Calculated properties

According to DFT-PBE, ScCd2SbO6 in Fm-3m (remark: doubtful) has an electronic DOS in a window of about ±0.2 eV centered on the Fermi energy of 0.040 states/eV per atom.
At the MACE-MPA-0 (machine-learned potential) level, MoPt5 in Cm (+2% biaxial strain in the (001) plane) shows a volume per atom of 15.9 Å³ per atom.
According to DFT-PBEsol, AgPt in P3m1 has a ΔEf of 0.00 eV/atom.
According to DFT-PBE, ordered MnS0.5Te0.5 in P-6m2 has a highest spin moment of any atom of 3.927 μB.
According to PBE0@PBE, hafnium carbide in P63mc (under biaxial strain of -1.5% in the (0001) plane) has a calculated minimum direct energy gap of 2.190 eV.
According to PBEsol+D3(BJ), rubidium bromide in Pm-3m (+2% (001) biaxial strain, out-of-plane dimension fixed) has an E_strained − E_unstrained of 3.722 meV/atom and a mean in-plane stress σ∥ (positive = tensile) of 0.954 GPa.
At the MACE-MPA-0 (machine-learned potential) level, Sc3AlN in Pm-3m shows a Voigt–Reuss–Hill shear modulus of 79.81 GPa, a Hill Young's modulus EH of 191.0 GPa, a C11 of 190.2 GPa, a C12 of 62.19 GPa, a C44 of 92.51 GPa and a νH of 0.196. In experiments on it, the Young's modulus is 249 GPa (cubic).
At the DFT-PBE level, SnGeSi2O8 in C2 (remark: doubtful: it includes the strain energy of another functional's geometry) shows a ΔEf of -2.00 eV/atom.
At the vdW-DF-cx level, Fe4AsPCl2 in P4mm (spins ferromagnetic) shows a net magnetization of 1.12 μB per atom.
According to MACE-MPA-0 (machine-learned potential), TiSiGeNbO8 in I-4m2 has a minimum optical phonon frequency ω_min at the Γ point (imaginary modes negative) of 140.1 cm^-1.
According to PBE+D3(BJ), Bi4O4Cl3Br in Amm2 (under biaxial strain of +1.5% in the (001) plane) has a volume per atom of 19.4 Å³ per atom.
According to PBE+D3(BJ), hexagonal mercuric oxide has a hole effective mass (harmonic mean over directions) of 1.677 m_0.
According to PET-OMat-S (machine-learned potential), YZn in Pm-3m (lattice fixed to that of YCu) has a vL (polycrystal) of 4.642 km/s, a polycrystalline shear wave velocity of 2.503 km/s and a Debye temperature (elastic) of 301.9 K. Experiment gives unstrained YZn (Pm-3m) a Debye temperature of 306.8 K (single crystal, from elastic constants, single-crystal elastic constants).
At the r2SCAN+rVV10 level, GeBi2Te4 in R3m (under biaxial strain of -1.5% in the (0001) plane) shows a volume per atom of 32.2 Å³ per atom. Experiment gives unstrained GeBi2Te4 (R-3m) a volume of 29.61 Å³/atom (diffraction).
At the WC level, ScTaO4 in Cmmm shows a ΔEf of -3.39 eV/atom.
According to GW (G0W0@PBE), PbSrTi2O6 in Amm2 has a calculated minimum direct energy gap of 4.528 eV.
At the DFT-PBE level, CuZr in Pm-3m (under biaxial strain of +1% in the (111) plane) (remark: doubtful: the average over energy may be far from the value at the Fermi level itself, and can even change the other way) shows an electronic DOS in a window of about ±0.2 eV centered on the Fermi energy of 1.388 states/eV per atom.
At the PET-OMAD-S (machine-learned potential) level, CdTiP2 in R3m shows a minimum optical phonon frequency ω_min at the Γ point (imaginary modes negative) of 68.11 cm^-1.
At the DFT-PBEsol level, PdNi3Si2 in P-3m1 (P = 3 GPa) shows a calculated VBM–CBM gap of 0.00 eV.
According to MACE-MPA-0 (machine-learned potential), alpha-cristobalite silica in P41212 has a volume per atom of 15.5 Å³ per atom. In the lab, it shows a volume of 14.27 Å³/atom (diffraction).
According to DFT-PBEsol, HgZnSSe in R3m has a Voigt–Reuss–Hill shear modulus of 20.09 GPa, a Hill Young's modulus EH of 54.19 GPa, a C11 of 85.08 GPa, a C12 of 41.20 GPa, a C13 of 44.26 GPa and a C33 of 114.1 GPa.
At the PBE+D3 level, rock-salt LaAs in Fm-3m shows a ΔEf of -1.59 eV/atom. In the lab, it shows a formation enthalpy of -73 kcal/mol (NaCl structure).
At the DFT-PBEsol level, PbCdSeTe in Amm2 shows an electronic DOS in a window of about ±0.2 eV centered on the Fermi energy of 0.121 states/eV per atom.
According to GFN1-xTB (tight binding), Ge2Si in I4/mmm (remark: doubtful: it relaxed to a cell whose proportions differ from the given one's by over 8%) has a B0 of 43 GPa.
At the GLLB-SC level, 2H-tin disulfide (-2% uniaxial strain parallel to [11-20]) shows a calculated minimum direct energy gap of 2.883 eV. As measured, unstrained SnS2 (P-3m1) has a smallest direct gap of 2.88 eV (optical measurement).
At the PET-OMat-S (machine-learned potential) level, SrAl3Ga in Cccm shows a maximum zone-centre vibrational frequency of the computational cell of 354.0 cm^-1 and a total-energy difference E − E(ordered I-4m2) of -2.987 meV/atom.
According to DFT (r2SCAN), ordered Mg0.375Zn0.625S in Pm (under biaxial strain of -2% in the (100) plane) has a cell parameter a of 6.851 Å, a length of lattice vector b of 3.799 Å, a lattice constant c of 12.43 Å, a density of 3.370 g/cm3, an average nearest-neighbor distance of 2.334 Å and a minimum first-shell distance around Zn of 2.309 Å.
According to PET-OMat-S (machine-learned potential), titanium monosilicide in Cmmm (under biaxial strain of +1.5% in the (010) plane) (remark: without LO-TO splitting) has a highest phonon wavenumber at q = 0 (without LO–TO splitting) of 352 cm^-1.
At the DFT (LDA) level, HfSi7C8 in P3m1 shows a volume per atom of 10.8 Å³ per atom.
According to PET-OMat-S (machine-learned potential), ordered W0.75Mo0.25O3 in P4mm has a volume per atom of 14.3 Å³ per atom.
According to DFT-PBE, InN in F-43m has a cell parameter a of 5.052 Å, a density of 6.637 g/cm3, an average nearest-neighbor distance of 2.187 Å, a minimum first-shell distance around N of 2.187 Å and a maximum distance from N to its first-shell neighbors of 2.187 Å. Measurements on it find a = 4.98 Å (cubic, 300 K) and a density of 6.97 g/cm³ (cubic, X-ray).
At the rSCAN level, YScInN3 in C2/m (C2/m ordering, 71% unlike pairs) shows a calculated VBM–CBM gap of 1.54 eV.